Simulation summary

Ag2In2SeS3 (C2), temperature: 300; Boltzmann equation in the hybrid HSE06; average κ_L at 300 K (HSE06, BTE): 1.52 W/(m·K); lattice thermal conductivity along the least conductive direction at 300 K (BTE, HSE06): 1.31 W/(m·K); lattice thermal conductivity anisotropy ratio κ_max/κ_min at 300 K (BTE, HSE06): 1.34; average fractional linewidth Γ/ω at T = 300 K from the HSE06 phonon BTE: 3.57 %; coherence fraction κ_C/κ_L at 300 K (HSE06, BTE): 6.42 %
orthorhombic palladium disulfide, temperature: 300; Boltzmann equation in the hybrid HSE06+D3; average κ_L at 300 K (HSE06, BTE): 33.28 W/(m·K); lattice thermal conductivity along the least conductive direction at 300 K (BTE, HSE06): 5.208 W/(m·K); lattice thermal conductivity anisotropy ratio κ_max/κ_min at 300 K (BTE, HSE06): 9.92; average fractional linewidth Γ/ω at T = 300 K from the HSE06 phonon BTE: 0.45 %; coherence fraction κ_C/κ_L at 300 K (HSE06, BTE): 0.19 %
Ca2CdAs2 (Cmc21), temperature: 300; Boltzmann equation in the hybrid HSE06+D3; average κ_L at 300 K (HSE06, BTE): 1.67 W/(m·K); lattice thermal conductivity along the least conductive direction at 300 K (BTE, HSE06): 1.35 W/(m·K); lattice thermal conductivity anisotropy ratio κ_max/κ_min at 300 K (BTE, HSE06): 1.69; average fractional linewidth Γ/ω at T = 300 K from the HSE06 phonon BTE: 2.90 %; coherence fraction κ_C/κ_L at 300 K (HSE06, BTE): 11.00 %
perovskite holmium chromite, temperature: 300; Boltzmann equation in the hybrid HSE06 (remark: without scattering by spins); average κ_L at 300 K (HSE06, BTE): 9.08 W/(m·K); lattice thermal conductivity along the least conductive direction at 300 K (BTE, HSE06): 8.62 W/(m·K); lattice thermal conductivity anisotropy ratio κ_max/κ_min at 300 K (BTE, HSE06): 1.12
Al4CO4 (aluminum tetraoxycarbide) (Cmc21, No. 36), temperature: 300; Boltzmann equation in the hybrid HSE06; average κ_L at 300 K (HSE06, BTE): 48.55 W/(m·K); lattice thermal conductivity along the least conductive direction at 300 K (BTE, HSE06): 37.91 W/(m·K); lattice thermal conductivity anisotropy ratio κ_max/κ_min at 300 K (BTE, HSE06): 1.60; average fractional linewidth Γ/ω at T = 300 K from the HSE06 phonon BTE: 0.39 %; coherence fraction κ_C/κ_L at 300 K (HSE06, BTE): 0.50 %
CN4Sr4 (Pnma, No. 62), temperature: 300; Boltzmann equation in the hybrid HSE06; average κ_L at 300 K (HSE06, BTE): 1.20 W/(m·K); lattice thermal conductivity along the least conductive direction at 300 K (BTE, HSE06): 0.71 W/(m·K); lattice thermal conductivity anisotropy ratio κ_max/κ_min at 300 K (BTE, HSE06): 2.78; average fractional linewidth Γ/ω at T = 300 K from the HSE06 phonon BTE: 7.90 %; coherence fraction κ_C/κ_L at 300 K (HSE06, BTE): 37.33 %
GdTiTaO6 (gadolinium titanium tantalate) (P312, No. 149), temperature: 300; Boltzmann equation in the hybrid HSE06 (remark: without scattering by spins); average κ_L at 300 K (HSE06, BTE): 3.04 W/(m·K); lattice thermal conductivity along the least conductive direction at 300 K (BTE, HSE06): 2.32 W/(m·K); lattice thermal conductivity anisotropy ratio κ_max/κ_min at 300 K (BTE, HSE06): 1.47
In2Mg2S5 (P-3m1, No. 164), temperature: 300; Boltzmann equation in the hybrid HSE06+D3; average κ_L at 300 K (HSE06, BTE): 6.87 W/(m·K); lattice thermal conductivity along the least conductive direction at 300 K (BTE, HSE06): 1.84 W/(m·K); lattice thermal conductivity anisotropy ratio κ_max/κ_min at 300 K (BTE, HSE06): 5.10; average fractional linewidth Γ/ω at T = 300 K from the HSE06 phonon BTE: 2.14 %; coherence fraction κ_C/κ_L at 300 K (HSE06, BTE): 2.66 %
Cu3O14V4Zn (P1, No. 1), temperature: 300; Boltzmann equation in the hybrid HSE06 (remark: without scattering by spins); average κ_L at 300 K (HSE06, BTE): 1.79 W/(m·K); lattice thermal conductivity along the least conductive direction at 300 K (BTE, HSE06): 0.97 W/(m·K); lattice thermal conductivity anisotropy ratio κ_max/κ_min at 300 K (BTE, HSE06): 2.37
Al2Ge2O7 (C2/c, No. 15), temperature: 300; Boltzmann equation in the hybrid HSE06; average κ_L at 300 K (HSE06, BTE): 12.92 W/(m·K); lattice thermal conductivity along the least conductive direction at 300 K (BTE, HSE06): 12.29 W/(m·K); lattice thermal conductivity anisotropy ratio κ_max/κ_min at 300 K (BTE, HSE06): 1.08; average fractional linewidth Γ/ω at T = 300 K from the HSE06 phonon BTE: 1.22 %; coherence fraction κ_C/κ_L at 300 K (HSE06, BTE): 4.31 %
NiTa2O6 (P42/mnm), temperature: 300; Boltzmann equation in the hybrid HSE06 (remark: without scattering by spins); average κ_L at 300 K (HSE06, BTE): 6.61 W/(m·K)
antiperovskite trisodium oxybromide, temperature: 300; Boltzmann equation in the hybrid HSE06; average κ_L at 300 K (HSE06, BTE): 1.99 W/(m·K); lattice thermal conductivity along the least conductive direction at 300 K (BTE, HSE06): 1.99 W/(m·K); lattice thermal conductivity anisotropy ratio κ_max/κ_min at 300 K (BTE, HSE06): 1.00; average fractional linewidth Γ/ω at T = 300 K from the HSE06 phonon BTE: 5.53 %; coherence fraction κ_C/κ_L at 300 K (HSE06, BTE): 11.87 %
FeO (iron(II) oxide) (C2/c, No. 15), temperature: 300; Boltzmann equation in the hybrid HSE06 (remark: without scattering by spins); average κ_L at 300 K (HSE06, BTE): 8.15 W/(m·K); lattice thermal conductivity along the least conductive direction at 300 K (BTE, HSE06): 6.09 W/(m·K); lattice thermal conductivity anisotropy ratio κ_max/κ_min at 300 K (BTE, HSE06): 1.54; vs experimental value: FeO (Fm-3m): thermal conductivity = 2.3 W/(m K) (polycrystal, 298 K, laser flash)
MgFeCrO4 (P4122), temperature: 300; Boltzmann equation in the hybrid HSE06 (remark: without scattering by spins); average κ_L at 300 K (HSE06, BTE): 33.90 W/(m·K); phonon thermal conductivity κ_ph at 300 K in the direction of poorest heat conduction, calculated with HSE06: 33.12 W/(m·K); lattice thermal conductivity anisotropy ratio κ_max/κ_min at 300 K (BTE, HSE06): 1.07
MgCr2S4 (magnesium thiochromite) (C2/m, No. 12), temperature: 300, grain: 50; Boltzmann equation in the hybrid HSE06 (remark: without scattering by spins); average κ_L at 300 K (HSE06, BTE): 10.38 W/(m·K); lattice thermal conductivity along the least conductive direction at 300 K (BTE, HSE06): 4.78 W/(m·K); lattice thermal conductivity anisotropy ratio κ_max/κ_min at 300 K (BTE, HSE06): 3.24; orientation-averaged phonon thermal conductivity at 300 K for a crystallite size of 50 nm, calculated with the HSE06 hybrid functional: 6 W/(m·K)
ordered Mg0.25Hg0.25Zn0.5S (I-4, No. 82), temperature: 300; Boltzmann equation in the hybrid HSE06; average κ_L at 300 K (HSE06, BTE): 4.32 W/(m·K); phonon thermal conductivity κ_ph at 300 K in the direction of poorest heat conduction, calculated with HSE06: 3.93 W/(m·K); lattice thermal conductivity anisotropy ratio κ_max/κ_min at 300 K (BTE, HSE06): 1.15; average fractional linewidth Γ/ω at T = 300 K from the HSE06 phonon BTE: 1.80 %; coherence fraction κ_C/κ_L at 300 K (HSE06, BTE): 2.57 %
AlCuSe4Sn (I-4, No. 82), temperature: 300; Boltzmann equation in the hybrid HSE06; average κ_L at 300 K (HSE06, BTE): 4.77 W/(m·K); lattice thermal conductivity along the least conductive direction at 300 K (BTE, HSE06): 4.19 W/(m·K); lattice thermal conductivity anisotropy ratio κ_max/κ_min at 300 K (BTE, HSE06): 1.42; average fractional linewidth Γ/ω at T = 300 K from the HSE06 phonon BTE: 1.57 %
LuO4W (P2/c, No. 13), temperature: 300; Boltzmann equation in the hybrid HSE06 (remark: without scattering by spins, k-mesh untested); average κ_L at 300 K (HSE06, BTE): 5.71 W/(m·K); lattice thermal conductivity along the least conductive direction at 300 K (BTE, HSE06): 3.69 W/(m·K); lattice thermal conductivity anisotropy ratio κ_max/κ_min at 300 K (BTE, HSE06): 1.89
Mg2InSbO6 (R3), temperature: 300; Boltzmann equation in the hybrid HSE06; average κ_L at 300 K (HSE06, BTE): 8.72 W/(m·K); lattice thermal conductivity along the least conductive direction at 300 K (BTE, HSE06): 8.42 W/(m·K); lattice thermal conductivity anisotropy ratio κ_max/κ_min at 300 K (BTE, HSE06): 1.05; average frequency-normalised phonon broadening at 300 K at the HSE06 level: 1.5 %; relative coherence contribution to the lattice thermal conductivity at 300 K (HSE06): 3.55 %
CdGa4SSb4 (R3m, No. 160), temperature: 300; Boltzmann equation in the hybrid HSE06; average κ_L at 300 K (HSE06, BTE): 11.75 W/(m·K); lattice thermal conductivity along the least conductive direction at 300 K (BTE, HSE06): 9.04 W/(m·K); lattice thermal conductivity anisotropy ratio κ_max/κ_min at 300 K (BTE, HSE06): 1.45; average fractional linewidth Γ/ω at T = 300 K from the HSE06 phonon BTE: 0.82 %; coherence fraction κ_C/κ_L at 300 K (HSE06, BTE): 0.76 %
CuPt2Se4 (P2/m, No. 10), temperature: 300; Boltzmann equation in the hybrid HSE06; average κ_L at 300 K (HSE06, BTE): 6.35 W/(m·K); lattice thermal conductivity along the least conductive direction at 300 K (BTE, HSE06): 5.32 W/(m·K); lattice thermal conductivity anisotropy ratio κ_max/κ_min at 300 K (BTE, HSE06): 1.33; average fractional linewidth Γ/ω at T = 300 K from the HSE06 phonon BTE: 2.10 %; coherence fraction κ_C/κ_L at 300 K (HSE06, BTE): 2.56 %
C3CoN3Sr3 (P63/m, No. 176), temperature: 300; Boltzmann equation in the hybrid HSE06; average κ_L at 300 K (HSE06, BTE): 1.85 W/(m·K); lattice thermal conductivity along the least conductive direction at 300 K (BTE, HSE06): 1.44 W/(m·K); lattice thermal conductivity anisotropy ratio κ_max/κ_min at 300 K (BTE, HSE06): 1.86; average fractional linewidth Γ/ω at T = 300 K from the HSE06 phonon BTE: 3.80 %; coherence fraction κ_C/κ_L at 300 K (HSE06, BTE): 15.00 %
Ba2O5Sc2 (Pbam, No. 55), temperature: 300; Boltzmann equation in the hybrid HSE06; average κ_L at 300 K (HSE06, BTE): 3.75 W/(m·K); lattice thermal conductivity along the least conductive direction at 300 K (BTE, HSE06): 3.44 W/(m·K); lattice thermal conductivity anisotropy ratio κ_max/κ_min at 300 K (BTE, HSE06): 1.24; average fractional linewidth Γ/ω at T = 300 K from the HSE06 phonon BTE: 2.77 %; coherence fraction κ_C/κ_L at 300 K (HSE06, BTE): 12.64 %
MgCdZn2O4 (I-42m), temperature: 300; Boltzmann equation in the hybrid HSE06; average κ_L at 300 K (HSE06, BTE): 17.44 W/(m·K); lattice thermal conductivity along the least conductive direction at 300 K (BTE, HSE06): 14.90 W/(m·K); lattice thermal conductivity anisotropy ratio κ_max/κ_min at 300 K (BTE, HSE06): 1.26; average fractional linewidth Γ/ω at T = 300 K from the HSE06 phonon BTE: 1.10 %